First-principles data

Crystal	Space group	System	measured	Functional	Remark	Result
TaNbN2	C2/m, No. 12	6 GPa	-	DFT-PBE	-	calculated bandgap energy 0.00 eV
Si2CGe	Pmn21, No. 31	ε_biax = -0.75% in the (001) plane	-	revPBE+D3(BJ)+SOC	-	N(E) within ~0.2 eV of E_F 0.141 states/eV per atom
TiSnSe4	P3m1, No. 156	uniaxial strain ∥ [0001]: +2.25%	-	DFT (LDA)	-	min. optical phonon freq. at Γ (imag. as negative) 16.85 cm-1
Cu2SnO4	Pbam, No. 55	-	-	DFT-PBEsol	-	ΔH_f -0.96 eV atom⁻¹
TaSbO5	Cmmm	-	-	PET-OMAD-S (machine-learned potential)	without LO-TO splitting	maximum zone-center phonon frequency (no LO-TO splitting) 1019 cm-1
In5Ga3P3Sb5	Pm, No. 6	ε_biax = -1.2% in the (100) plane	-	PET-OMAD-S (machine-learned potential)	-	strain energy per atom 1.965 meV per atom; mean in-plane stress σ_∥ (positive = tensile) -0.935 GPa
MoSiC2	P63mc, No. 186	ε_biax = +2% in the (0001) plane	-	DFT-PBE	doubtful	N(E) within ~0.2 eV of E_F 0.344 states/eV per atom
gamma-Si3N4	Fd-3m	at 20 GPa	Si3N4 (P63/m) at ambient pressure: volume = 10.42 Å³/atom (diffraction)	DFT-PBE	-	mean atomic volume 7.9 Å³ per atom
ZrNb3C4	R-3m, No. 166	-	-	DFT-PBE	-	N(E) within ~0.2 eV of E_F 0.335 states/eV per atom
cubic boron nitride	-	-	band gap = 6.4 eV (cubic)	HSE06@PBE	-	calculated bandgap energy 5.87 eV
manganese selenide (MnSe)	I-4m2, No. 119	ε_biax = -1% in the (110) plane	unstrained MnSe (P63mc): volume = 24.70 Å³/atom (diffraction)	DFT (LDA)	-	mean atomic volume 21.4 Å³ per atom
Mg2SnSe6Te	-	two-dimensional crystal	-	DFT-HSE06	-	calculated lowest direct band-gap energy E_dir 1.563 eV
Fe3CoNi2	C2/m	+3% biaxial strain in the (001) plane, other dimensions held	-	DFT-PBE	-	N(E) within ~0.4 eV of E_F 0.965 states/eV per atom; degree of spin polarisation around E_F -56.08 %; largest on-site spin moment 2.733 μ_B; strain energy per atom 25.14 meV per atom; mean in-plane stress σ_∥ (positive = tensile) 10.86 GPa
cubic BaTiO3	Pm-3m	+2% biaxial strain in the (001) plane	unstrained BaTiO3 (Pm-3m): volume = 13.61 Å³/atom (diffraction)	PBEsol+U	-	mean atomic volume 13.2 Å³ per atom
Ta6CN2	P312, No. 149	ε_biax = -1.6% in the (10-10) plane	-	r2SCAN+rVV10	-	N(E) within ~0.2 eV of E_F 0.279 states/eV per atom
iodine (I)	Fmmm, No. 69	2 GPa	I2 (rhombic, Cmce) at ambient pressure: density = 4.93 g/cm³	PBE+D3(BJ)	-	density 5.761 g cm⁻³; mean nearest-neighbour (NN) spacing 3.150 Å; average distance from the I site to its 5 nearest neighbors 3.313 Å
selenium (Se)	C2/m, No. 12	4.5 GPa	-	DFT-PBE	doubtful	N(E) within ~0.2 eV of E_F 0.164 states/eV per atom
S	P3121	-	-	B3PW91	-	calculated lowest direct band-gap energy E_dir 4.027 eV
GeSi3C4	Pmm2, No. 25	-	-	DFT (LDA)	-	N(E) within ~0.2 eV of E_F 0.184 states/eV per atom
Ga2SbAs	Pmm2, No. 25	ε_biax = +2% in the (001) plane	-	DFT-PBE	-	strain energy per atom 5.397 meV per atom; mean in-plane stress σ_∥ (positive = tensile) 1.657 GPa
Ba2LaAg3O7	Pmmm	-	-	MACE-MPA-0 (machine-learned potential)	-	ΔH_f -1.65 eV atom⁻¹
GeSc2S2Te2	R3m, No. 160	-	-	DFT-r2SCAN	doubtful: it includes the strain energy of another functional's geometry	ΔH_f -0.57 eV atom⁻¹
Hf2Ti5IrSi8	Pm, No. 6	ε_biax = +3.6% in the (010) plane	-	DFT-PBEsol	-	N(E) within ~0.4 eV of E_F 0.520 states/eV per atom; strain energy per atom 28.95 meV per atom; mean in-plane stress σ_∥ (positive = tensile) 8.095 GPa
WRu4Ir	Amm2	-1.2% uniaxial strain along [100]	-	DFT-PBEsol	-	lattice constant a 4.258 Å; b lattice parameter 2.734 Å; c-axis length 14.17 Å; density 15.71 g cm⁻³; mean nearest-neighbour (NN) spacing 2.641 Å; minimum first-shell coordination distance d_min of W 2.633 Å